First-principles data

compound; symmetry; theory; mean atomic volume [A^3/atom]; experiment
TlSrTeBr; R3m; r2SCAN+rVV10; 37.0; -
Sr2MgF6; P21/c; r²SCAN; 14.8; -
SrPd9As2; I41/amd; r²SCAN; 16.9; -
Ca2HgOsO6; R3; r²SCAN; 14.5; -
Nb3Fe2; P4/mmm; r²SCAN; 15.4; -
Y2Ta4Co3C3; C2/c; r²SCAN; 14.5; -
Cr2Ni9Zn; P4/mmm; r²SCAN; 11.0; -
MgHf2Ga9; P4/mmm; r²SCAN; 17.0; -
Y2SiCl2; R-3m; r2SCAN+rVV10; 26.1; -
SrPtAl9; P63/mmc; r²SCAN; 18.8; -
SrUHfS6; P-31c; r2SCAN+rVV10; 26.2; -
Ca3Pd2Al2; Pbcm; r²SCAN; 23.3; -
Cu(BF4)F; C2/c; r2SCAN+U; 12.2; -
Ag3Ga4; P-1; r²SCAN; 17.5; -
C13H13ClO5; C2; r2SCAN+rVV10; 9.5; -
BaAg4In2Al; R-3m; r²SCAN; 23.5; -
Zr2Cr4Zn3N3; C2/c; r²SCAN; 12.6; -
scolecite (CaAl2Si3O10·3H2O); -; r²SCAN; 11.4; volume 11.46 Å³/atom (293 K, diffraction)
Li4CaAs2; R-3m; r²SCAN; 17.9; -
Ba8NiPdAu2; P2/m; r²SCAN; 46.2; -
BaCu4As2; R-3m; r²SCAN; 17.9; volume 18.09 Å³/atom (diffraction)
Li2YScSe4; P2/m; r²SCAN; 21.9; -
LaMg3In2; C2/m; r²SCAN; 25.6; -
Co2Fe3P6TeO24; P1; r2SCAN+U; 12.2; -
YPu3O8; R-3m; r2SCAN+U; 12.9; -
Mg3Rh5Si6; Pmmn; r²SCAN; 14.9; -
C7H15B10CoS2; P-1; r2SCAN+rVV10; 10.1; -
KNiScCl6; P312; r2SCAN+U+rVV10; 26.3; -
In2Bi; P63/mmc; r2SCAN+rVV10; 28.3; -
Ag5Cu2F12; Cm; r2SCAN+U; 13.4; -
CrRh5Cu2; I4/mmm; r²SCAN; 13.1; -
CsPbVI6; P1; r2SCAN+U+rVV10; 40.3; -